Ti$_{2}$Li$_{4}$SiGeO$_{10}$ in P-4m2 by DFT (PBE) => CBM effective mass 2.35 m_0
Mo3CP2 in R32 by vdW-DF (remark: doubtful: it includes the strain energy of another functional's geometry) => ΔH$_{f}$ -0.2 eV per atom
wurtzite ZnO in P6$_{3}$mc by PBE0@PBE => computed lowest direct bandgap 3.170 eV; vs observed: band gap = 3.2 eV (wurtzite)
ordered In$_{0.8}$Ga$_{0.2}$Sb in Cm, Pb$_\text{In}$ defect (site 3 of 4), 1/12 substitution by DFT (PBEsol) (remark: doubtful) => electronic DOS in a window of about ±0.4 eV centered on the Fermi energy 0.123 states/eV per atom
YCu2Ge2 in I4/mmm, (100) surface, 4.0 Å film by DFT (PBEsol) => work function 4.3 eV
HfSiC2 in P3m1, N substituting for C (next to 1 Hf and 3 Si), 1 in 18 by r2SCAN meta-GGA (remark: doubtful) => ΔE$_{sub}$ -0.6 eV
(1 1 0)-oriented CuPtZr$_{2}$ surface in P4/mmm, 4.7 Å slab by PET-OMAD-S (machine-learned potential) => surface formation energy 1.5 J/m²
SnO in Pmn2$_{1}$, 2D sheet, 1 layer thick by PBE+D3(BJ) => cleavage energy E$_{cl}$ 0.4 J/m²
(11-20)-oriented TaN surface in P-6m2, 8.7 Å slab by r2SCAN meta-GGA => electronic DOS in a window of about ±0.2 eV centered on the Fermi energy 0.477 states/eV per atom
(11-20)-oriented AlScSb$_{2}$ surface in R3m, 6.7 Å slab by SCAN (remark: doubtful: the cell's symmetry or starting geometry may have kept it from a lower structure) => VBM depth below vacuum 4.9 eV
(1 1 0)-oriented NaCl-type SnSe surface, 12.6 Å slab by HSE06 hybrid DFT => computed lowest direct bandgap 1.045 eV; vs observed: bulk SnSe (orthorhombic (GeS-type, Pnma)): smallest direct gap = 1.07 eV (single crystal, 20 K, photoreflectance)
Nb$_{2}$LiNaO$_{6}$ in R3, Li$_\text{Nb}^{×}$ defect (site 1 of 2), 40-atom host supercell, chemical potentials taken from the elemental phases by MACE-MPA-0 (machine-learned potential) => E$_{form}$ 9.5 eV